Computed values

compound; symmetry; system; functional; result; expt.
HgZnSe2; I-42d; on the lattice of CdZnSe2; SCAN+rVV10; computed E_g (direct) 0.323 eV; -
YTlSSe; P6̄m2; -; HSE06 hybrid DFT; lowest zone-center optical phonon frequency (negative if imaginary) 31.63 cm^-1; -
MgZn₃S₃Se; R3m; -; HSE06+BSE; BSE refractive index at 589 nm 2.587; -
Y₂CuAu intermetallic; Fm3̄m; -; WC; average volume per atom 21.4 Å^3/atom; -
tungsten diarsenide; P6̄m2; -; HSE06 hybrid DFT; lowest zone-center optical phonon frequency (negative if imaginary) 190.9 cm^-1; -
TiAu₂ intermetallic; I4/mmm; uniaxially strained by +2.4% along [100]; r2SCAN meta-GGA; average volume per atom 16.9 Å^3/atom; unstrained TiAu2 (I4/mmm): volume = 16.74 Å³/atom (diffraction)
titanium iridium silicide (TiIrSi); P6̄2m; -; HSE06 hybrid DFT; electronic density of states near the Fermi level (within about 0.2 eV) 0.358 states/eV per atom; -
sodium cadmium iridium hydride (NaCdIrH₆); F4̄3m; -; MACE-MPA-0 (machine-learned potential); compression modulus 64 GPa; -